Computed values

BaSr3Ce2O6 (C2) by r2SCAN => net magnetic moment 0.18 μB per atom
Ru2CoSn (F-43m), on the lattice of Fe2CoSn by r2SCAN => net magnetic moment 1.05 μB per atom
VMnCoPt (Pmmm) by PBEsol (remark: doubtful) => net magnetic moment 0.32 μB per atom
Ni3Co3FeMn (Cccm) by HSE06 => net magnetic moment 1.83 μB per atom
MnCuSrGe2 (I-4m2) by LDA => net magnetic moment 0.56 μB per atom
L10 PtCo (P4/mmm), under +1.12% shear between [100] and [001] by WC => net magnetic moment 1.14 μB per atom [observed: unstrained PtCo (P4/mmm): net moment 1.2 μB/atom]
double perovskite DyBa2SbO6 by LDA => net magnetic moment 0.50 μB per atom
ReO3-type FeF3 (Pm-3m), 90-degree spiral spin configuration by LDA => net magnetic moment 0.00 μB per atom
CdCrO2 (R-3m) by r2SCAN => net magnetic moment 0.63 μB per atom
L12 Pb3U by PBEsol+SOC => net magnetic moment 0.00 μB per atom
CoMn2Si (F-43m), keeping the Mn2CoZn lattice by HSE06 (remark: doubtful: the cells may be in different spin or electronic states, so their differences needn't come from the stated change) => net magnetic moment 0.60 μB per atom
AgCuPt2Mn4 (C222) by AM05 => net magnetic moment 0.03 μB per atom
C15 ZrFe2 (Fd-3m), -1.5% biaxial strain in the (001) plane, other dimensions held by r2SCAN => net magnetic moment 1.09 μB per atom [observed: unstrained ZrFe2 (C15, Fd-3m): saturation moment per atom 1.07 μB]
CoFe3Ta2 (R-3m), uud state by PBEsol+SOC => net magnetic moment 0.04 μB per atom
Cu4As6N12O (I-43m) by HSE06 => net magnetic moment 0.17 μB per atom
Pd4Fe3 (R3) by PBEsol => net magnetic moment 1.45 μB per atom
PrRbS2 (R-3m) by mBEEF => net magnetic moment 0.50 μB per atom
ZrMnTe4 (P-3m1) by HSE06 => net magnetic moment 0.51 μB per atom
Au6PdCr (C2/m) by r2SCAN => net magnetic moment 0.54 μB per atom
Pt5Ni (Cmmm) by LAK => net magnetic moment 0.50 μB per atom
CuAu6V (P4/mmm) by LDA => net magnetic moment 0.00 μB per atom
Ni8AuCoV2 (P-4m2) by MVS (remark: doubtful) => net magnetic moment 0.17 μB per atom
MnMg4STe4 (I-4) by PBEsol => net magnetic moment 0.50 μB per atom
UAs2 (Pnma), +1.2% (100) biaxial strain by r2SCAN => net magnetic moment 0.67 μB per atom